Calculated properties

Calculations on Pd<sub>3</sub>S in #63 (+1.5% uniaxial strain along [100]) with hybrid DFT (HSE06) yield a computed energy gap of 0.00 eV. With hybrid DFT (HSE06), we obtain for SrHOF in #186 (remark: doubtful: two programs disagree under PBEsol) a hole effective mass m<sub>h</sub>* harmonically averaged over directions of 8.152 mₑ. Calculations on beta-U<sub>2</sub>N<sub>3</sub> with DFT (PBEsol) (remark: without LO-TO splitting) yield a maximum zone-center phonon frequency (no LO-TO splitting) of 486 1/cm. Calculations on CuOBr in Pna21 with r2SCAN+D3(BJ) yield a V/N of 19.7 A^3/atom. With DFT (r2SCAN), we obtain for Ca<sub>2</sub>IrZnC in #123 a V/N of 20.0 A^3/atom. With DFT (r2SCAN), we obtain for InGaAl5N7 in R3m, #160 a hole effective mass m<sub>h</sub>* harmonically averaged over directions of 0.779 mₑ, a Hill shear modulus of 109.3 GPa, a VRH Young's modulus of 276.2 GPa, a C<sub>11</sub> of 372.4 GPa and a C<sub>12</sub> of 115.1 GPa. With hybrid DFT (HSE06), we obtain for Sr<sub>2</sub>CoB<sub>2</sub>O<sub>6</sub> in #12 (+3% biaxial strain in the (001) plane, other dimensions held) a largest local spin magnetic moment μ<sub>spin</sub> of 2.751 μ_B. Calculations on TaMo<sub>2</sub>Ni in #166 with PET-OMat-S (machine-learned potential) (remark: without LO-TO splitting) yield a maximum zone-center phonon frequency (no LO-TO splitting) of 226 1/cm. Calculations on Y<sub>2</sub>Zr<sub>2</sub>Rh<sub>3</sub> in #166 with PBEsol+DMFT yield a largest paramagnetic-state d-shell local moment at long times of 0.042 μ_B, a max. d-shell μ<sub>inst</sub> of 1.231 μ_B and an effective mass enhancement of 1.022. With HSE06+D3(BJ), we obtain for C<sub>5</sub>H<sub>4</sub>N<sub>2</sub>O<sub>3</sub>S<sub>2</sub> in #2 (at 1.5 GPa) a computed energy gap of 2.93 eV. Experimentally, TiSe2 (P-3m1) at ambient pressure has a volume of 21.80 Å³/atom (diffraction). With GFN1-xTB (tight binding), we obtain for TiSe<sub>2</sub> in #186 (at 4 GPa) a V/N of 18.5 A^3/atom. Calculations on Sn<sub>2</sub>BiNbO<sub>6</sub> in #146 (+1.5% uniaxial strain along [11-20]) with hybrid DFT (HSE06) yield a computed min. direct gap of 3.250 eV and a hole effective mass m<sub>h</sub>* harmonically averaged over directions of 0.585 mₑ. With EV93, we obtain for Si<sub>13</sub>C in #44 (remark: doubtful: the gap is so narrow that the bands may be crossed or inverted) a computed energy gap of 0.11 eV. With TM, we obtain for MgHgGe<sub>2</sub>P<sub>4</sub> in #82 (-1.2% uniaxial strain along [001]) (remark: doubtful) an electron effective mass m* of 0.18 mₑ. Experimentally, C18H10Cl2N2O4 (P21/c) at ambient pressure has a volume of 10.73 Å³/atom (305 K, diffraction). Calculations on C<sub>18</sub>H<sub>10</sub>Cl<sub>2</sub>N<sub>2</sub>O<sub>4</sub> in #14 (at 6 GPa) with r2SCAN+D3(BJ) yield a V/N of 8.3 A^3/atom. Calculations on CaMn<sub>2</sub>NbO<sub>6</sub> in #1 with hybrid DFT (HSE06) yield a compression modulus of 140 GPa.